First-principles data

FePt3 (space group Pmmm, orthorhombic) by r2SCAN -> volume 14.7 Å³ per atom [experiment: FePt3 (Pm-3m): volume 14.42 Å³/atom (diffraction)]
Br4KNiRb (space group P21/m, monoclinic) by r2SCAN+U+rVV10 -> energy of formation -1.38 eV per atom